Compound; Symmetry; Case; Method; Calculated band gap Eg [eV]; lab value
AlH6MgRb; No. 156; -; r2SCANh; 3.87; -
pyrochlore Sc2Si2O7; Fd-3m; -; DD-RSH-CAM; 7.25; -
O12Sb5Y3; No. 199; -; HSE; 3.25; -
CuGeLiO4Zn; No. 7; -; HSE; 1.73; -
Bi3SnTa3WO16; C2; -; HSE; 2.91; -
Ba2NiO5Zn; No. 38; -; r²SCAN; 1.27; -
Cd6K12Te11; No. 8; -; DD-RSH-CAM with spin-orbit coupling; 2.63; -
NiO6V2; No. 60; -; HSEsol; 3.93; -
K2O3Re; No. 71; -; HSE; 1.89; -
O3W; No. 9; -; r2SCAN+U; 3.36; O3W (P21/c): band gap 2.6 eV (bulk)
Ir2O9Sr3; No. 167; -; HSE; 2.24; -
CaCd(AsO4)(OH); P212121; -; r²SCAN; 3.26; -
InNO4; No. 54; -; HSE; 3.39; -
Mg11Fe4O15; Immm; -; HSE; 3.39; -
CsNa2P8Ta; No. 126; -; HSE; 2.50; -
Ag2O4Zn; No. 70; -; HSE; 1.68; -
BiLiO3; No. 12; -; HSE; 2.74; BiLiO3 (Pccn): band gap 1.63 eV
CoOsAl2; Fm-3m; -; r²SCAN; 0.00; -
CdAl2P4H4; I-4; -; HSEsol; 3.23; -
O2Pb; No. 2; -; r²SCAN; 0.12; O2Pb (β, P42/mnm): optical gap 1.7 eV
MgSnP2; I-42d; -; HSE; 2.10; -
B2BaBiNaO6; No. 2; -; r2SCAN+rVV10; 3.94; -
AcAsBa2O8Zr3; No. 51; -; G0W0 with spin-orbit coupling; 2.05; -
Si2Y3; No. 186; -; r²SCAN; 0.00; -
AuIn18Sb5S36; Pm; -; HSEsol; 1.47; -
β-Si3N4; P63/m; -; r2SCAN+rVV10; 4.96; Si3N4 (cubic spinel, Fd-3m): band gap 4.8 eV (powder, soft X-ray absorption and emission spectroscopy)
cinnabar-type HgTe; -; start: HSE06; GW (G₀W₀@HSE06); 1.07; HgTe (F-43m): band gap 0.0 eV (300 K)
Ag2Rh3Th; No. 164; -; r²SCAN; 0.00; -
Ge6In14PtS28; No. 2; -; r2SCANh; 1.71; -
C4Cs; No. 166; -; HSE; 0.00; -
SnSiO4; I41/amd; -; HSE; 4.33; -
HgIrZr; No. 63; -; LDA; 0.00; -